* strontium copper indium sulfide SrCuInS3 (No. 63): MACE-MPA-0 (machine-learned potential) (remark: without LO-TO splitting) top optical phonon 268 cm-1
* BaHgAsH (No. 129): PET-MAD-S 1.6 (machine-learned potential) elastic constant C44 23.15 GPa, Poisson's ratio (Hill average) 0.287, longitudinal speed of sound in a polycrystal 2.715 km/s, transverse speed of sound in a polycrystal 1.484 km/s, elastic Debye temperature 172.8 K
* barium hafnium sulfide Ba2HfS4 (No. 139): PBE0 theoretical smallest direct gap 2.357 eV
* iridium palladium germanide IrPdGe4 (No. 123): MACE-MPA-0 (machine-learned potential) (remark: without LO-TO splitting) top optical phonon 191 cm-1
* Ca4P2HI (R-3m): MS-B86bl energy of formation -1.13 eV/atom
* LiAgO2 (C2/c): SevenNet-l3i5 (machine-learned potential) volume 12.8 Å³/atom
* Ag2CdSiSTe3 (No. 8): TM volume 27.7 Å³/atom
* β-GaN, +1.2% equibiaxial strain in (110): LDA volume 11.4 Å³/atom; vs experiment: unstrained GaN (P63mc): volume = 11.52 Å³/atom (diffraction)
* ScTiAl4 (F-43m): PBEsol theoretical band gap 0.00 eV
* Ca2YLuCo4Ge4 (C2/m): optB86b-vdW (remark: doubtful: it includes the strain energy of another functional's geometry) energy of formation -0.50 eV/atom
* magnesium copper arsenide MgCuAs (No. 129): rVV10 density of states within about 0.4 eV of the Fermi level 0.092 states/eV per atom
* strontium nitride Sr3N2 (No. 164): revTPSS density of states within about 0.2 eV of the Fermi level 0.799 states/eV per atom
* Lu-Zr-Ti-Co compound LuZrTi4Co6 (No. 139): WC net moment 0.31 μB/atom
* half-Heusler TaPtGa: RPA@r²SCAN energy of formation -0.62 eV/atom
* potassium sodium lithium telluride K2NaLiTe2 (No. 115): mTASK (remark: doubtful) mean electron mass 0.69 m_e
* W-Cu compound WCu5 (No. 155): LDA energy of formation 0.35 eV/atom
* Co-Ni-Al compound CoNiAl5 (No. 8): MACE-MPA-0 (machine-learned potential) lowest optical phonon at the zone centre (negative if imaginary) 97.11 cm⁻¹
* barium cadmium oxide BaCdO2 (No. 166): SevenNet-l3i5 (machine-learned potential) volume 17.3 Å³/atom; vs experiment: BaCdO2 (Pnma): volume = 16.86 Å³/atom (diffraction)
* CdGaAsS (No. 160): LDA theoretical smallest direct gap 0.471 eV
* Hf-Nb-Zn compound Hf2NbZn (No. 123): PET-OMAD-S (machine-learned potential) shear modulus (Hill average) 20.58 GPa, Young's modulus (Hill average) 58.09 GPa, elastic constant C11 121.9 GPa, elastic constant C12 120.8 GPa, elastic constant C13 94.02 GPa, elastic constant C33 123.1 GPa
* ZrMoS3Te (No. 156): r²SCAN+D3(BJ) lowest optical phonon at the zone centre (negative if imaginary) 24.18 cm⁻¹
* CsKSb2O4 (C2): r²SCAN+D3(BJ) mean electronic relative permittivity 3.299, long-wavelength refractive index (mean over directions) 1.816
* Sc2O2S (No. 164), -1.5% equibiaxial strain in (0001): r2SCAN energy relative to the unstrained cell 5.713 meV/atom, mean in-plane stress, positive in tension -4.386 GPa
* aluminum nitride AlN (No. 160): HSE12 theoretical band gap 5.52 eV; vs experiment: AlN (wurtzite, P63mc): band gap = 6.2 eV (300 K, direct)